DFT results

We ran PBE+D4 on ordered Cd0.5Zn0.5O (No. 160) (under biaxial strain of -1% in the (11-20) plane) (remark: without LO-TO splitting) and found that its top zone-centre optical mode is 538 1/cm.
We ran DFT-LDA on InSc6N7 (No. 71) (at 3 GPa) and found that its calculated direct band gap is 0.317 eV.
When Pb4CdSe5 (No. 119) is calculated with PBE+D3(BJ) (remark: doubtful), the orientationally averaged effective hole mass (harmonic average) is 0.604 m₀.
We ran DFT (PBE) on ordered AlP0.5As0.5 (No. 6) and found that its calculated direct band gap is 1.413 eV.
When Si4C3Ge (P3m1) is calculated with DFT-LDA, the formation energy is 0.07 eV per atom.
When SiGeO4 (Cmmm) is calculated with PET-MAD-S 1.6+D3(BJ) (machine-learned potential), the V/N is 8.5 Å^3/atom.
When ordered Si0.25Ge0.75 (No. 186) is calculated with PET-OMat-S (machine-learned potential), the V/N is 22.9 Å^3/atom.
When ordered MnS0.5Se0.5 (No. 166) (under biaxial strain of +3.6% in the (11-20) plane) is calculated with MACE-MPA-0 (machine-learned potential) (remark: not the ground state), the strain energy is 14.76 meV atom⁻¹ and the ⟨σ∥⟩ (tension positive) is 3.414 GPa.
We ran LDA+U on rutile FeF2 (P42/mnm) and found that its maximum local spin moment is 3.592 μB. Experiment gives it an ordered moment of 4 μB (for Fe, 23 K).
When InScYN3 (No. 12) is calculated with DFT (PBEsol), the orientationally averaged effective hole mass (harmonic average) is 0.489 m₀.
We ran DFT (PBEsol) on Fe2SeTe (Pmmn) (-0.8% uniaxial strain along [001]) and found that its V/N is 15.9 Å^3/atom.
When LaCo2B2 (I4/mmm) is calculated with DFT (PBE), the ρλ along the c-axis is 11.26 10⁻¹⁶ Ω m².
When Tl2CO3 (C2/m) is calculated with SevenNet-0 (machine-learned potential) (remark: doubtful: it relaxed to a cell whose proportions differ from the given one's by over 8%), the V/N is 18.7 Å^3/atom.
When ordered Sn0.5Si0.5O2 (No. 65) (lattice fixed to that of GeSiO4) is calculated with DFT (PBE), the lowest zone-center optical phonon frequency (negative if imaginary) is -107.9 1/cm, the average ε∞ is 3.670 and the direction-averaged n(0) is 1.916.
When MgSc2O4 (No. 160) is calculated with DFT (PBEsol), the formation energy is -3.30 eV per atom.
We ran PBE+D3 on Se (No. 152) and found that its calculated energy gap is 0.58 eV. Measurements on it find a band gap of 1.8 eV (0 K).
When AlSc2YN4 (No. 8) is calculated with PET-OMAD-S (machine-learned potential), the lowest zone-center optical phonon frequency (negative if imaginary) is 180.3 1/cm.
We ran r²SCAN+rVV10 on MoSi7C8 (No. 160) (at 2 GPa) and found that its average DOS within approximately ±0.4 eV of the Fermi level is 0.131 states/eV per atom.
When ZnFe5O8 (No. 216) (+1% uniaxial strain parallel to [111]) is calculated with DFT (PBEsol) (remark: not the ground state), the average DOS within approximately ±0.4 eV of the Fermi level is 0.752 states/eV per atom, the spin polarization ratio near the Fermi energy is -94.34 %, the maximum local spin moment is 3.368 μB, the strain energy is 0.237 meV atom⁻¹ and the σ (uniaxial, tension positive) is 1.034 GPa.
We ran HSE06@PBE on ordered Ge1.5Si1.5N4 (No. 5) (under biaxial strain of -1.2% in the (010) plane) and found that its calculated direct band gap is 4.462 eV.
When WNiBa2O6 (No. 225) is calculated with r2SCAN meta-GGA, the V/N is 13.2 Å^3/atom. Experiment gives it a volume of 13.12 Å³/atom (diffraction).
We ran rVV10 on W2Se3Te (Cm) (remark: doubtful) and found that its electron effective mass is 0.51 m₀.
We ran DFT (PBEsol) on Ga3AlLi4O8 (No. 1) (under biaxial strain of +2.4% in the (001) plane) and found that its V/N is 10.9 Å^3/atom.
When BaPt5 (P6/mmm) (-1% biaxial strain in the (0001) plane) is calculated with DFT (PBE), the V/N is 19.6 Å^3/atom.